Calculated properties

AsGaIn5P5 [Pmm2, No. 25] by SevenNet-l3i5 (machine-learned potential) => formation enthalpy -0.25 eV per atom
BeN4Sc2Si [I-42m, No. 121] by HSE06 hybrid DFT => C33 267.7 GPa, C44 51.56 GPa, Poisson's ratio (Hill) 0.357, polycrystalline longitudinal sound velocity 8.458 km s⁻¹, polycrystalline transverse sound velocity 3.987 km s⁻¹, θ_D from elastic constants 594.8 K
Cu2Si2U [I4/mmm, No. 139] by DFT (PBEsol) => mass density 9.248 g/cm³, mean nearest-neighbor separation 2.473 Å, a 3.907 Å, c 9.913 Å, mean bond length between the Cu site and its 4 nearest neighbours 2.354 Å; vs experiment: a = 3.981, c = 9.939 Å (polycrystal, X-ray powder diffraction)
C14H10N2 [P21/c, No. 14] by r2SCAN+D4 => average volume per atom 9.0 Å3/atom; vs experiment: volume = 9.51 Å³/atom (296 K, diffraction)